First-principles data

- sodium cadmium arsenide (NaCdAs) (P63mc): r²SCAN+rVV10 mean atomic volume 21.8 A^3/atom [experiment: NaCdAs (Pnma): volume 22.71 Å³/atom (diffraction)]
- beryllium nickel oxide (Be4NiO5) (Pmn21): r²SCAN+U crystallographic density Dx 3.93 g/cm3, energy relative to competing phases 46 meV/atom
- Ba2Sm2ZnMn2TiO11 (P1): r²SCANh (remark: 4f moments left out) magnetic moment per atom 0.21 μB per atom
- Ni2Sc2O5 (P-1): r²SCAN+U crystallographic density Dx 4.93 g/cm3, energy relative to competing phases 64 meV/atom
- Tl4PbTe3 (I4/mcm): r²SCAN+rVV10 magnetic moment per atom 0.00 μB per atom
- nickel iridium oxide (Ni2IrO5) (P21/c): r²SCAN+U (remark: the magnetic order is undecided) largest atomic magnetic moment 1.44 μB, spontaneous magnetization 0.24 T, unsigned degree of spin polarisation at EF 61 %
- cobalt palladium sulfide (Co4PdS5) (P42/mmc): r²SCAN crystallographic density Dx 4.64 g/cm3, cohesion energy 4.27 eV/atom
- rubidium cobalt titanium fluoride (RbCo5Ti5F36) (P-1): r²SCAN+U magnetic moment per atom 0.00 μB per atom
- Cu2TeS3 (P-1), no spin: r²SCAN+rVV10 crystallographic density Dx 4.75 g/cm3, cohesion energy 3.47 eV/atom
- Co4Pd5 (I4/mmm): r²SCAN largest atomic magnetic moment 2.19 μB, spontaneous magnetization 0.93 T, unsigned degree of spin polarisation at EF 63 %, energy of the lowest non-ferromagnetic order relative to the ferromagnetic state 100 meV per magnetic atom
- Ni5Pd10B2 (I4/m): r²SCAN crystallographic density Dx 10.31 g/cm3, cohesion energy 4.58 eV/atom
- intermetallic ThIrCu (Pnma): r²SCAN crystallographic density Dx 13.83 g/cm3, energy relative to competing phases 75 meV/atom, cohesion energy 6.30 eV/atom, D(EF) 0.51 per eV per atom
- rubidium indium aluminum selenide (RbIn3Al4Se8) (P1): r²SCAN+rVV10 (remark: the crystal is unstable) energy to release solid Se 1.57 eV per Se atom
- SrSiH6 (C2/c): r²SCAN crystallographic density Dx 2.60 g/cm3, energy relative to competing phases -30 meV/atom, cohesion energy 2.84 eV/atom
- Ga7Al4As11 (R3m): HSE06, with r²SCAN's spin-orbit correction calculated cell absorber Eg 1.50 eV
- vanadium iron gallium germanide (V6Fe12Ga5Ge) (Pmmm): r²SCAN compression modulus 160 GPa
- Rb7InGe8Te12 (R3): r²SCAN+rVV10 mean atomic volume 35.9 A^3/atom
- CuAuS2 (C2/m): r²SCANh magnetic moment per atom 0.00 μB per atom
- niobium aluminum carbide (Nb3Al3C) (Fd-3m): r²SCAN+DMFT at 600 K with a fixed double counting relative DMFT spectral weight of the magnetic ions at the poorer gap edge (taken as 0 for no gap or a gap set by a wide band) 0.00 %
- magnesium tungsten phosphide (Mg3WP4) (Pmn21): r²SCAN+rVV10 magnetic moment per atom 0.00 μB per atom
- SbTe2IO12 (P-1): diffusion Monte Carlo on cohesion (with LDA's fixed nodes) DMC atomization energy per atom 3.24 eV/atom
- cesium potassium europium fluoride (Cs2KEuF6) (Fm-3m), (110)-oriented surface: r²SCAN+rVV10 surface energy 0.36 J/m^2
- Bi2SnSe4 (R-3m), (0001) surface: r²SCAN+rVV10 surface energy 0.15 J/m^2
- bismuth iron oxide (Bi2FeO5) (P1): r²SCAN magnetic moment per atom 0.00 μB per atom
- Hg3SeS2 (Cc): HSEsol formation energy per atom -0.28 eV/atom
- Mn3Si (I4mm): r²SCAN largest atomic magnetic moment 3.16 μB, spontaneous magnetization 0.00 T, unsigned degree of spin polarisation at EF 0.00 % [experiment: Mn3Si (Fm-3m): ordered moment 0.19 μB (single crystal, for Mn, single-crystal neutron diffraction)]
- copper selenide (Cu7Se4) (P-3m1), no spin: r²SCAN+rVV10 calculated electronic band gap 0.00 eV
- Be2SiO4 (P21/m): r²SCAN formation energy per atom -2.90 eV/atom [experiment: Be2SiO4 (R-3): formation enthalpy -2117 kJ/mol, or -3.134 eV/atom (298 K, NIST-JANAF thermochemical tables)]
- scandium indium nitride (ScInN2) (P4/mmm): r²SCAN mean atomic volume 12.0 A^3/atom
- La2Zn2BN3 (C2/m): r²SCAN mean atomic volume 16.2 A^3/atom
- intermetallic CaAgBi (F-43m): r²SCAN+rVV10 magnetic moment per atom 0.00 μB per atom
- chromium tungsten oxide (CrWO4) (C2/m): r²SCANh mean atomic volume 10.4 A^3/atom